| Crystal | Space group | Case | Theory | Result | lab value |
|---|---|---|---|---|---|
| Ba(CN)$_2$ | P4$_2$/nmc, #137 | - | r²SCAN | density 2.91 g/cm³; energy above competing phases 339 meV/atom; cohesive energy 5.78 eV/atom | - |
| BaBiF$_5$ | R3m, #160 | - | PBE0 | energy of formation -3.06 eV/atom | - |
| Ba3Y4O9 | R3 | - | GGA-PBE | calculated band gap 3.70 eV | band gap 5.59 eV (powder, diffuse reflectance) |
| HfSnO$_4$ | Pnc2, #30 | - | the Bethe-Salpeter equation (on r2SCAN's bands) | binding energy of the lowest singlet exciton by the Bethe-Salpeter equation 0.328 eV; height of the first bright exciton above the lowest singlet 122 meV | - |
| Na$_2$NpF$_6$ | P321, #150 | - | r²SCAN | energy of formation -3.60 eV/atom | - |
| BaSrBiSbO$_6$ | F-43m, #216 | - | r²SCAN | energy of formation -2.18 eV/atom | - |
| K$_4$ZnP$_2$ | R-3m, #166 | start: HSE06 | derived from G0W0 from HSE06 | widening of HSE06's gap by G0W0 0.69 eV | - |
| EuZrS$_3$ | Pnma, #62 | - | r²SCAN | energy of formation -2.10 eV/atom | - |
| LiZr$_3$S$_6$ | R-3, #148 | - | r2SCAN+rVV10 | energy of formation -1.80 eV/atom | - |
| Rb2FeCl6 | I4/mmm | - | GGA-PBE | largest atomic moment 1.83 μB; magnetisation 0.09 T; lead of parallel spins over the best other order 3 meV per magnetic atom | - |
| LuBeGe | P63/mmc | - | r²SCAN | net moment 0.00 μB/atom | - |
| LiLa(CN$_2$)$_2$ | P2$_1$/m, #11 | - | r²SCAN | calculated least direct gap 3.59 eV | - |